Computed values

tetragonal Y2MgGa2 intermetallic in P4/mbm was studied in r²SCAN, where its visible light transmission (VLT) at 10 nm film thickness equals 30 % and its reflectance difference between polarizations at 800 nm equals 18 points.
Within r²SCAN, tetragonal Fe2RuIr intermetallic in I4/mmm is found to have a spin polarization of the current (negative for minority spin) of 0.0 %, a min. plasma freq. over all directions of 2.18 eV, an intraband plasma frequency maximised over crystal directions of 4.84 eV, a ρλ product of 13.7 10⁻¹⁶ Ω m², a resistivity × electron MFP, best axis of 10.5 10⁻¹⁶ Ω m² and a ρ0λ along the worst transport axis of 35.8 10⁻¹⁶ Ω m².
LaTcN2 in P4/mmm was studied in GGA-PBE, where its volume per atom equals 14.1 Å³/atom.
Within r²SCAN, monoclinic hafnium fluoride Hf3F11 in C2 is found to have a crystal density of 6.96 g cm⁻³, an E_hull (compound itself excluded from the hull) of 98 meV/atom and an E_coh of 5.96 eV per atom.
Within a fit to the RPA's screening (on r2SCAN's bands), Cs2NbSbO6 in P21/m is found to have a range-separation parameter of the model dielectric function of 1.30 Å⁻¹.
cubic IrBe2Al intermetallic in Fm-3m was studied in r²SCAN, where its incompressibility equals 189 GPa.
Within r2SCAN+rVV10, rhombohedral NaAsF6 in R-3 is found to have a crystal density of 3.46 g cm⁻³, an E_hull (compound itself excluded from the hull) of -187 meV/atom and an E_coh of 3.81 eV per atom.
trigonal LiNbTeO6 in P312 was studied in vdW-DF-cx, where its crystal density equals 4.81 g cm⁻³ and its E_hull (compound itself excluded from the hull) equals 59 meV/atom.
Within r²SCAN, CaGeSe2 in R-3m is found to have a volume per atom of 24.6 Å³/atom.
Within GGA-PBE, tetragonal LiTi2Al5 intermetallic in P4/mmm is found to have a net magnetization of 0.00 μB per atom.
Within r2SCAN+D4, monoclinic CuTeSeCl in P21/c is found to have a calculated energy band gap of 0.99 eV.
Tl3SbO3 in R3m was studied in HSE, where its calculated energy band gap equals 1.86 eV.
Within evGW0, trigonal Cs3As5O9 in P31m is found to have a calculated energy band gap of 5.88 eV.
tetragonal lithium magnesium phosphide LiMgP in P4/nmm (temperature: 600, doping: 20) was studied in a relaxation time of 10 fs in r2SCAN with spin-orbit coupling, where its n-type PF_max (600 K, τ = 10 fs) equals 37.4 μW/(cm K²) and its peak thermoelectric power factor (PF) for holes at 600 K with a constant relaxation time of 10 fs equals 48.8 μW/(cm K²).
monoclinic Pd7Ga3 intermetallic in C2/m was studied in r²SCAN, where its crystal density equals 10.82 g cm⁻³, its E_hull (compound itself excluded from the hull) equals 1 meV/atom, its E_coh equals 4.31 eV per atom and its N(EF) equals 0.28 per eV per atom.
orthorhombic niobium oxide NbO2 in Pbcn was studied in GGA-PBEsol, where its volume per atom equals 11.6 Å³/atom. As measured, NbO2 (I41/a) has a volume of 11.71 Å³/atom (diffraction).
Within r²SCAN, tetragonal AuAlSiSe4 in I-4 is found to have a crystal density of 5.40 g cm⁻³ and an E_coh of 3.66 eV per atom.
wurtzite LiF in P63mc was studied in r2SCAN, of the electrons alone, at long wavelengths, where its refractive index equals 1.354 and its optical birefringence equals 0.004. As measured, LiF (Fm-3m) has a refractive index of 1.3832 (at 1500 nm, 296.75 K).
Within HSE, rhombohedral zinc indium oxide Zn3In2O6 in R3m is found to have a calculated lowest direct bandgap of 2.23 eV. Experimentally, Zn3In2O6 (lamellar, wurtzite-type ZnO slabs interspersed with InO3 lamella, R-3m) has a band gap of 2.6 eV.
Within r²SCAN, Ni3Ga4Al3 in Im-3m is found to have a volume per atom of 14.4 Å³/atom.
trigonal Ga2SiAsSe2 in P3m1 was studied in r2SCAN+rVV10, where its volume per atom equals 23.9 Å³/atom.
orthorhombic hafnium manganese boride HfMnB4 in Cmmm was studied in r²SCAN, where its crystal density equals 8.74 g cm⁻³, its E_hull (compound itself excluded from the hull) equals 34 meV/atom, its E_coh equals 6.40 eV per atom and its N(EF) equals 0.24 per eV per atom.
Within r²SCAN, hexagonal BaMgHg intermetallic in P63/mmc is found to have a calculated energy band gap of 0.00 eV.
Within PBEsol, from the optical spectrum, tetragonal strontium zinc antimonide SrZnSb2 in P4/nmm (wavelength: 555, thickness: 10) is found to have an ωp,intra of 4.39 eV.
Within r2SCAN+rVV10, from the Fermi surface, KCu4As2 in R-3m is found to have a ⟨ωp⟩ of 4.05 eV.
Within r²SCAN, cubic manganese palladium nitride MnPd3N in Pm-3m is found to have a volume per atom of 14.0 Å³/atom.
trigonal Y3TaC2H4 in P-3m1 was studied in PET-OMAD, quasi-harmonic to first order (on a structure that the potential relaxed and DFT didn't), where its average linear thermal expansion coefficient at 300 K (machine-learning potential) equals 8.0 ppm/°C, its average coefficient of linear thermal expansion between 300 and 1000 K from a machine-learned interatomic potential equals 10.9 ppm/°C, its average Grüneisen parameter at 300 K from a machine-learning potential equals 1.43, its linear thermal expansion coefficient along the a axis at 300 K from a machine-learning potential equals 9.3 ppm/°C, its MLIP-predicted axial thermal expansion coefficient αb at 300 K equals 9.3 ppm/°C and its linear thermal expansion coefficient αc at 300 K calculated with a machine learning interatomic potential equals 5.5 ppm/°C.
GaAlBr4 in Pnna was studied in the Bethe-Salpeter equation (on r2SCAN's bands), where its BSE binding energy of the lowest singlet exciton equals 0.895 eV, its energy of the first bright exciton relative to the lowest singlet exciton equals 20 meV, its E(first non-dark singlet) − E(S1) equals 20 meV, its total oscillator strength of the lowest bright exciton equals 3.49 per nm³, its oscillator strength of the first bright exciton along its strongest polarization direction equals 10.5 per nm³ and its energy of the lowest singlet exciton relative to the lowest triplet equals 811.5 meV.
Within r²SCAN, orthorhombic Y2Co3Al9 intermetallic in Cmcm is found to have a net magnetization of 0.00 μB per atom.
Within r²SCAN, SrCd in Pm-3m (no spin) is found to have a crystal density of 5.04 g cm⁻³, an E_coh of 1.77 eV per atom and a N(EF) of 0.707 per eV per atom.
MgAg6Sn in P-6m2 was studied in r²SCAN, where its volume per atom equals 18.1 Å³/atom.
KAuTe in Pmma was studied in BEEF-vdW, where its crystal density equals 5.14 g cm⁻³.